With r2SCAN+rVV10, we obtain for orthorhombic CsPd5BiS2 in No. 38 an average volume per atom of 21.3 Å³/atom.
Calculations on orthorhombic LaPSeS3 in No. 58 with DFT (r2SCAN) yield an ε_∞ (r2SCAN) of 5.84.
With r2SCAN+rVV10, we obtain for Tl3InCl4 in R-3m a min. optical phonon freq. of 32 cm⁻¹ and a highest Γ-point phonon frequency including LO–TO splitting of 169 cm⁻¹.
With DFT (r2SCAN), we obtain for La2Cu in I4/mcm a calculated band-gap energy of 0.00 eV.
Calculations on Li2AuSn in F-43m with DFT-PBEsol yield an Allen–Dynes logarithmic average frequency of 10.6 meV, an intrinsic London penetration depth of 35 nm, a clean-limit coherence length of 5815 nm and a λ⟨ω²⟩ of 157 meV².
Calculations on B2 YPd with DFT (r2SCAN) yield an E_f of -0.89 eV atom⁻¹. In experiments on YPd (phase not stated), the formation enthalpy is -190 kJ/mol (298 K, high temperature calorimetry).
Calculations on rhombohedral Ba4Sb2ICl in No. 166 with hybrid DFT (HSE06) yield a calculated band-gap energy of 1.48 eV.
Calculations on KPtSbO4 in Pnma (temperature: 300) with Boltzmann equation in r2SCAN yield a mean κ_lat at T = 300 K obtained by solving the phonon Boltzmann equation with r2SCAN force constants of 6.86 W/m-K, a κ_lat along the lowest-conductivity axis (T = 300 K, r²SCAN) of 0.85 W/m-K, a lattice thermal conductivity anisotropy κ_max/κ_min at 300 K (r2SCAN) of 17.3, a mean phonon Γ/ω (r2SCAN, 300 K) of 1.6 % and an off-diagonal fraction κ_OD/κ_L at 300 K (BTE, r2SCAN) of 4 %.
With DFT (r2SCAN), we obtain for Sc16O21 in P-1 an average volume per atom of 12.9 Å³/atom.
Calculations on orthorhombic IrPdB in No. 43 with DFT (r2SCAN) yield an E_f of -0.31 eV atom⁻¹.
With hybrid DFT (HSE06), we obtain for tetragonal Rb2CdF4 in No. 139 a calculated band-gap energy of 5.91 eV.
With DFT (r2SCAN), we obtain for Nb6PtAl in Pm-3 an E_f of -0.36 eV atom⁻¹.
Calculations on LaCu4PO in P-3m1 with r2SCAN+rVV10, from the Fermi surface yield a mean plasma energy ħω_p of 3.15 eV.
With r2SCAN+U, we obtain for orthorhombic perovskite calcium titanate an average volume per atom of 11.2 Å³/atom. As measured, it has a volume of 11.17 Å³/atom (diffraction).
With r2SCAN, of the electrons alone, at long wavelengths, we obtain for triclinic Ti(SCN)2Cl2 in No. 2 an index of refraction (n) of 2.337 and a birefringence magnitude of 1.078.
With hybrid DFT (HSE06), we obtain for trigonal LaGeSbO6 in No. 149 a calculated minimum direct band gap of 5.80 eV, a ρ of 6.00 g/cm3 and an energy above the convex hull of competing phases of -42 meV per atom.